- Pt (space group Fm-3m), +4.5% uniaxial strain along [110]: r²SCAN atomic volume 15 Å³/atom [experiment: unstrained Pt (Fm-3m): volume = 15.08 Å³/atom (diffraction)]
- SnSi5 (space group I-4m2, No. 119), +1.5% (001) biaxial strain: LAK atomic volume 23 Å³/atom
- HfY2B6 (space group R-3m, No. 166): PBE atomic volume 11 Å³/atom
- ε-ZrH2 (space group I4/mmm): r²SCAN atomic volume 9 Å³/atom [experiment: volume = 9.13 Å³/atom (diffraction)]